Within LDA, tetragonal SnBi₂Te₄ (I-4m2, no. 119) (at a pressure of 4 GPa) is found to have an average volume per atom of 31 Å3/atom.

Within PET-OMAD-S+D3(BJ) (machine-learned potential), WMo3S8 (Pmm2) (at 1.5 GPa) is found to have an average volume per atom of 16 Å3/atom.

Fe7Co4Ni3 (P4/mmm) (at 8 GPa) was studied in PET-OMat-S (machine-learned potential), where its average volume per atom equals 11 Å3/atom.

tetragonal Pb₃Sn₂ZnSe₆ (P4mm, no. 99) was studied in GGA-PBEsol, where its average volume per atom equals 26 Å3/atom.

Within PET-MAD-S 1.6 (machine-learned potential), tetragonal KAg₂PS₄ (I-42m, no. 121) is found to have an average volume per atom of 23 Å3/atom. As measured, it has a volume of 22.56 Å³/atom (diffraction).

scheelite-type potassium perruthenate (ε_biax = +3% in the (110) plane) was studied in SevenNet-0 (machine-learned potential), where its average volume per atom equals 19 Å3/atom. In the lab, unstrained KRuO4 (I41/a) shows a volume of 17.03 Å³/atom (diffraction).

trigonal PdMnSbBi (P3m1, no. 156) (ε_biax = -1.5% in the (0001) plane) was studied in GGA-PBEsol, where its average volume per atom equals 21 Å3/atom.

zinc-blende HfC (F-43m) (+2.4% uniaxial strain along [111]) was studied in rev-vdW-DF2, where its average volume per atom equals 16 Å3/atom.

Within GGA-PBE, SiGe (Imm2) is found to have an average volume per atom of 22 Å3/atom.

Within GGA-PBE, BaCuFeAs2 (F222) is found to have an average volume per atom of 21 Å3/atom.

Within GGA-PBE, GaAl2N3 (P3m1) is found to have an average volume per atom of 11 Å3/atom.

Within r²SCAN+D3(BJ), cubic NaSrIn₃P₄ (P-43m, no. 215) is found to have an average volume per atom of 27 Å3/atom.

Within SCAN, Ag9InSn2 (P2) is found to have an average volume per atom of 18 Å3/atom.

Within PET-OMat-S (machine-learned potential), HfNb4C2N3 (R3m) (-0.8% biaxial strain in the (0001) plane) is found to have an average volume per atom of 11 Å3/atom.

orthorhombic FeNiF₄ (Cmmm, no. 65) was studied in GGA-PBE, where its average volume per atom equals 12 Å3/atom.

tetragonal SrPt₂As₂ (P4/nmm, no. 129) (ε_biax = +1.5% in the (001) plane) was studied in GGA-PBEsol, where its average volume per atom equals 20 Å3/atom.